PBE predicts that MgAuP (space group No. 62) has a volume of 18 Å^3/atom.
PBEsol gives Pb5C3Ge2 (space group No. 156) (at 1 GPa) a volume of 22 Å^3/atom.
revTPSS gives rutile HfO2 (space group P42/mnm) a volume of 13 Å^3/atom. As measured, HfO2 (P21/c) has a volume of 11.53 Å³/atom (diffraction).
MACE-MPA-0 (machine-learned potential) predicts that GeSiO4 (space group C2) (-1.2% biaxial strain in the (001) plane) has a volume of 16 Å^3/atom.
SevenNet-0 (machine-learned potential) gives Au3CuSn4 (space group No. 51) a volume of 23 Å^3/atom.
r2SCAN predicts that TaTi3Si4 (space group No. 47) has a volume of 15 Å^3/atom.
PBEsol gives MgZnO2 (space group Pmn21) (-1% biaxial strain in the (001) plane) a volume of 12 Å^3/atom.
rigid-ion Morse (force field) gives ordered Sn0.5Si0.5O2 (space group No. 46) a volume of 25 Å^3/atom.
PBE predicts that ordered Sc0.5Ga0.5N (space group No. 156) has a volume of 13 Å^3/atom.
PET-OMat-S (machine-learned potential) gives In2GaPAs2 (space group No. 71) (at 1 GPa) a volume of 21 Å^3/atom.
PBEsol gives hexagonal close-packed zirconium a volume of 22 Å^3/atom. Measurements on it find a volume of 23.28 Å³/atom (diffraction).
EAM (force field) gives Pd2Au (space group No. 63) (at 8 GPa) a volume of 15 Å^3/atom.
PET-OMat-S (machine-learned potential) gives WFe2Al (space group No. 139) (remark: doubtful) a volume of 12 Å^3/atom.
PBEsol gives 14H-silicon carbide (space group No. 156) (-1.2% (0001) biaxial strain) a volume of 10 Å^3/atom. Experiment gives unstrained SiC (P3m1) a volume of 10.35 Å³/atom (diffraction).
PBE+D3(BJ) predicts that AsSb3Se3Te3 (space group No. 8) (at 6 GPa) has a volume of 25 Å^3/atom.
r2SCAN predicts that W4CrN5 (space group I4/m) (at 3 GPa) has a volume of 10 Å^3/atom.